Calculated properties

Calculations on HfCo$_{2}$Cu (space group P4/mmm) (in the HfRh$_{2}$Cu lattice) with TPSS yield a mean density of states in a window of roughly ±0.2 eV centred on E$_{F}$ of 0.662 states/eV per atom, a Fermi velocity averaged over the Fermi surface of 2.133 10⁵ m/s, a spin polarization P close to the Fermi level of -86.76 % and a largest single-site spin moment (m$_{max}$) of 0.622 Bohr magnetons. With AM05+U, we obtain for LaCuO3 (space group R-3c) (-0.5% biaxial strain in the (10-10) plane) a mean density of states in a window of roughly ±0.2 eV centred on E$_{F}$ of 0.302 states/eV per atom. With DFT-HSE06, we obtain for Sc$_{6}$O (space group P$\bar{3}$1m) a mean density of states in a window of roughly ±0.2 eV centred on E$_{F}$ of 1.079 states/eV per atom, an arithmetic mean of the Voigt and Reuss shear moduli of 40.22 GPa, a Hill-averaged Young's modulus of 101.7 GPa, an elastic constant C$_{11}$ of 128.8 GPa, an elastic constant C$_{12}$ of 55.01 GPa and an elastic constant C$_{13}$ of 33.93 GPa. Calculations on V$_{6}$Sn$_{2}$O (space group P$\bar{3}$m1) with DFT (LDA) yield a mean density of states in a window of roughly ±0.2 eV centred on E$_{F}$ of 0.695 states/eV per atom. With WC, we obtain for MgLaZnIn$_{2}$ (space group I4mm) a mean density of states in a window of roughly ±0.2 eV centred on E$_{F}$ of 0.268 states/eV per atom. Calculations on Lu$_{4}$Ir$_{2}$AgAuC$_{2}$ (space group I4/mmm) (+1.12% shear, axes [100] and [001]) with r²SCAN+SOC yield a mean density of states in a window of roughly ±0.2 eV centred on E$_{F}$ of 0.247 states/eV per atom. Calculations on PtNi (space group R$\bar{3}$m) with TASK yield a mean density of states in a window of roughly ±0.2 eV centred on E$_{F}$ of 1.134 states/eV per atom, a Fermi velocity averaged over the Fermi surface of 3.923 10⁵ m/s, a spin polarization P close to the Fermi level of -71.18 % and a largest single-site spin moment (m$_{max}$) of 0.938 Bohr magnetons. Experiment gives Ni0.5Pt0.5 (alloy, Fm-3m) an ordered moment of 0.28 μB (for Ni, magnetic diffuse neutron scattering). Calculations on Mg3Cu2In (space group P4/mmm) with DFT-r2SCAN yield a mean density of states in a window of roughly ±0.2 eV centred on E$_{F}$ of 0.288 states/eV per atom. Calculations on LaRhAs (space group I41md) (-0.75% biaxial strain in the (001) plane) with SOGGA yield a mean density of states in a window of roughly ±0.2 eV centred on E$_{F}$ of 0.545 states/eV per atom, a strain energy E$_{s}$ of 0.877 meV/atom and an average in-plane stress (σ$_{xx}$ + σ$_{yy}$)/2 (tensile > 0) of -0.837 GPa. Calculations on Nb$_{2}$Ti$_{3}$Ir (space group R$\bar{3}$m) (in the Zr$_{2}$Ti$_{3}$Ir lattice) with DFT-r2SCAN yield a mean density of states in a window of roughly ±0.2 eV centred on E$_{F}$ of 0.955 states/eV per atom. Calculations on PdAuMg (space group I4mm) with DFT-PBEsol yield a mean density of states in a window of roughly ±0.2 eV centred on E$_{F}$ of 0.340 states/eV per atom, a Fermi velocity averaged over the Fermi surface of 7.967 10⁵ m/s, a directionally averaged bare plasma frequency of 6.360 eV, a Drude plasma frequency for light polarized in the basal plane of 6.007 eV, an ω$_{p}$ ∥ c of 7.014 eV and a ρ$_{0λ}$ averaged over transport directions of 10.90 10⁻¹⁶ Ω m². Calculations on Ti$_{3}$MoRh$_{2}$ (space group P4/mmm) with DFT-r2SCAN yield a mean density of states in a window of roughly ±0.2 eV centred on E$_{F}$ of 0.629 states/eV per atom, a directionally averaged bare plasma frequency of 3.751 eV, a Drude plasma frequency for light polarized in the basal plane of 4.021 eV, an ω$_{p}$ ∥ c of 3.144 eV, a ρ$_{0λ}$ averaged over transport directions of 13.38 10⁻¹⁶ Ω m² and an in-plane ρλ product of 11.49 10⁻¹⁶ Ω m². With rVV10, we obtain for HfZrS$_{3}$Te (space group Cm) (ε$_{biax}$ = -0.75% in the (100) plane) a mean density of states in a window of roughly ±0.2 eV centred on E$_{F}$ of 0.127 states/eV per atom, a strain energy E$_{s}$ of 1.163 meV/atom and an average in-plane stress (σ$_{xx}$ + σ$_{yy}$)/2 (tensile > 0) of -0.924 GPa. Calculations on FeSi-type PtAl (ε$_{biax}$ = +1.6% in the (111) plane) with DFT-HSE06 yield a mean density of states in a window of roughly ±0.2 eV centred on E$_{F}$ of 0.159 states/eV per atom, a strain energy E$_{s}$ of 7.265 meV/atom and an average in-plane stress (σ$_{xx}$ + σ$_{yy}$)/2 (tensile > 0) of 4.984 GPa. With DFT-PBEsol, we obtain for ScNbCo$_{4}$ (space group F$\bar{4}$3m) (ε$_{biax}$ = +1% in the (110) plane) a mean density of states in a window of roughly ±0.2 eV centred on E$_{F}$ of 1.299 states/eV per atom, a strain energy E$_{s}$ of 3.105 meV/atom and an average in-plane stress (σ$_{xx}$ + σ$_{yy}$)/2 (tensile > 0) of 3.843 GPa. Calculations on Zr$_{5}$Co$_{4}$Cu (space group P4/mmm) with rev-vdW-DF2 yield a mean density of states in a window of roughly ±0.2 eV centred on E$_{F}$ of 1.141 states/eV per atom.